[r²SCAN] Co₆Ag in C2/m, monoclinic: density = 9.275 g/cm³, mean distance to the nearest neighbour = 2.460 Å, lattice constant a = 8.422 Å, lattice constant b = 2.558 Å, lattice constant c = 7.699 Å, β of the conventional cell = 95.00 °
[r²SCAN] Al₃GaS₄Te₂ in Cm, monoclinic: density = 3.439 g/cm³, mean distance to the nearest neighbour = 2.323 Å, lattice constant a = 13.21 Å, lattice constant b = 3.840 Å, lattice constant c = 11.34 Å, β of the conventional cell = 116.3 °
[r²SCAN] HfTa₂SiC₄ in P3m1, trigonal: density = 9.412 g/cm³, mean distance to the nearest neighbour = 2.005 Å, lattice constant a = 3.385 Å, lattice constant c = 10.96 Å, mean distance from the Ta site to its 4 nearest neighbours = 2.076 Å
[r²SCAN] PbMn₂STe₂ in Imm2, orthorhombic (remark: not the ground state): density = 5.113 g/cm³, mean distance to the nearest neighbour = 2.668 Å, lattice constant a = 4.350 Å, lattice constant b = 4.709 Å, lattice constant c = 19.17 Å, mean distance from the Mn site to its 4 nearest neighbours = 2.685 Å
[r²SCAN] CSi₅ in P3m1, trigonal: density = 2.534 g/cm³, mean distance to the nearest neighbour = 2.134 Å, lattice constant a = 3.580 Å, lattice constant c = 18.00 Å, mean distance from the C site to its 4 nearest neighbours = 2.084 Å
[r2SCAN+rVV10] Re₂MoTe₆ in C2/m, monoclinic: density = 9.053 g/cm³, mean distance to the nearest neighbour = 2.658 Å, lattice constant a = 17.49 Å, lattice constant b = 3.462 Å, lattice constant c = 8.168 Å, β of the conventional cell = 113.8 °
[r²SCAN] Sn₈Ge₃Pb₅ in Pm, monoclinic: density = 6.561 g/cm³, mean distance to the nearest neighbour = 2.784 Å, lattice constant a = 9.263 Å, lattice constant b = 4.582 Å, lattice constant c = 13.93 Å, β of the conventional cell = 109.4 °
[r²SCAN] Pb₂Zn₂STe₃ in C2/m, monoclinic: density = 6.380 g/cm³, mean distance to the nearest neighbour = 2.656 Å, lattice constant a = 18.59 Å, lattice constant b = 4.273 Å, lattice constant c = 6.744 Å, β of the conventional cell = 111.1 °
[r²SCAN] W₂Ru₅Co in Amm2, orthorhombic: density = 14.19 g/cm³, mean distance to the nearest neighbour = 2.646 Å, lattice constant a = 4.290 Å, lattice constant b = 5.423 Å, lattice constant c = 9.376 Å, mean distance from the Co site to its 12 nearest neighbours = 2.669 Å
[PBEsol] Cu₄CoAl₅ in P4/mmm, tetragonal: density = 5.925 g/cm³, mean distance to the nearest neighbour = 2.520 Å, lattice constant a = 2.926 Å, lattice constant c = 14.66 Å, mean distance from the Cu site to its first shell of neighbours = 2.656 Å
[r²SCAN] Ti₂CoRuSi₂ in R3m, rhombohedral: density = 5.584 g/cm³, mean distance to the nearest neighbour = 2.448 Å, lattice constant a = 4.152 Å, lattice constant c = 18.64 Å, mean distance from the Ru site to its 7 nearest neighbours = 2.496 Å
[r²SCAN] Rh₃Ni₃Ru₂Al₈ in P4mm, tetragonal: density = 7.388 g/cm³, mean distance to the nearest neighbour = 2.533 Å, lattice constant a = 4.172 Å, lattice constant c = 11.66 Å
[r²SCAN] TiMoAs in P6̄2m, hexagonal: density = 7.795 g/cm³, mean distance to the nearest neighbour = 2.576 Å, lattice constant a = 6.927 Å, lattice constant c = 3.364 Å, mean distance from the Mo site to its 12 nearest neighbours = 2.836 Å
[PBEsol] CrAl₄ in I4/m, tetragonal: density = 3.724 g/cm³, mean distance to the nearest neighbour = 2.619 Å, lattice constant a = 6.440 Å, lattice constant c = 3.439 Å, mean distance from the Cr site to its 12 nearest neighbours = 2.714 Å
[r²SCAN] Ba₄Hf₃RuO₁₂ in P4/mmm, tetragonal: density = 8.121 g/cm³, mean distance to the nearest neighbour = 2.220 Å, lattice constant a = 4.134 Å, lattice constant c = 16.48 Å, mean distance from the Ru site to its 4 nearest neighbours = 2.028 Å
[r²SCAN] L12 TiRh₃, (110) in-plane biaxial strain of +1.2%: density = 10.41 g/cm³, mean distance to the nearest neighbour = 2.685 Å, shortest distance from Ti to its first shell of neighbours = 2.685 Å, longest distance from Ti to its first shell of neighbours = 2.737 Å, strain normal to the (110) plane = -0.732 %; vs observed: unstrained TiRh3 (Pm-3m): density 10.51 g/cm³
[PBEsol] AgCoO2 in R-3m: density = 7.960 g/cm³, mean distance to the nearest neighbour = 2.074 Å, lattice constant a = 2.801 Å, lattice constant c = 18.31 Å, mean distance from the Ag site to its 6 nearest neighbours = 2.631 Å; vs observed: a = 2.873, c = 18.336 Å (3-layer polytype, powder)
[r²SCAN] Ge3Sn6C in R3m: density = 5.693 g/cm³, mean distance to the nearest neighbour = 2.506 Å, lattice constant a = 4.249 Å, lattice constant c = 52.74 Å, mean distance from the Sn site to its first shell of neighbours = 2.648 Å
[r²SCAN] TaRuW₂Mo₂ in I4/mmm, tetragonal: density = 14.75 g/cm³, mean distance to the nearest neighbour = 2.730 Å, lattice constant a = 4.461 Å, lattice constant c = 19.04 Å, mean distance from the Ru site to its 8 nearest neighbours = 2.728 Å
[r²SCAN] Ta3MoC4 in R-3m: density = 13.05 g/cm³, mean distance to the nearest neighbour = 2.216 Å, lattice constant a = 3.143 Å, lattice constant c = 30.64 Å, mean distance from the Ta site to its 6 nearest neighbours = 2.222 Å
[r²SCAN] ZnMg₄SeTe₄ in Imm2, orthorhombic: density = 4.022 g/cm³, mean distance to the nearest neighbour = 2.697 Å, lattice constant a = 4.442 Å, lattice constant b = 4.445 Å, lattice constant c = 31.45 Å, mean distance from the Mg site to its 4 nearest neighbours = 2.736 Å
[r²SCAN] GaAl4B3As8 in Cm: density = 4.343 g/cm³, mean distance to the nearest neighbour = 2.223 Å, lattice constant a = 13.23 Å, lattice constant b = 7.583 Å, lattice constant c = 6.535 Å, β of the conventional cell = 109.2 °
[r²SCAN] Mg₂AsBiO₆ in R3, rhombohedral: density = 6.276 g/cm³, mean distance to the nearest neighbour = 1.930 Å, lattice constant a = 5.228 Å, lattice constant c = 14.37 Å, mean distance from the As site to its 6 nearest neighbours = 1.864 Å
[PBEsol] ordered Zr₀.₅Ti₀.₅S₂ in I4̄, tetragonal: density = 2.824 g/cm³, mean distance to the nearest neighbour = 2.281 Å, lattice constant a = 5.537 Å, lattice constant c = 10.25 Å, mean distance from the Zr site to its 4 nearest neighbours = 2.407 Å